DFT results

KLaS2 (R-3m), substitutional Y on the La site (Y(La)), 1/7 substitution | GW (G₀W₀@HSE06) | calculated widest gap near the Fermi level: 4.397 eV | calculated gap between filled and empty levels: 4.397 eV [measured: KLaS2 (R-3m): optical gap = 3.82 eV (at room temperature, from the photoluminescence excitation spectrum, on a lightly Eu-doped single crystal)]